How well do first-principles methods describe Mn6Ni16Si7 G-phase?

Volume. Calculations give 11.69 Å³/atom with DFT (PBE), 11.47 Å³/atom with r2SCAN+rVV10 and 11.61 Å³/atom with r2SCAN meta-GGA. In the lab it is 11.96 Å³/atom (diffraction).

Lattice constant a. Calculations give 11.07 Å with DFT (PBE). Experiment gives 11.154 Å (diffraction), 11.15 Å (Mg6Cu16Si7-type cubic G-phase, 298 K, neutron powder diffraction) and 11.124 Å (Mg6Cu16Si7-type cubic G-phase, 100 K, neutron powder diffraction).

Young's modulus. Calculations give 238 GPa with r2SCAN meta-GGA. Measurements give 220 GPa (polycrystal, Berkovich nanoindentation).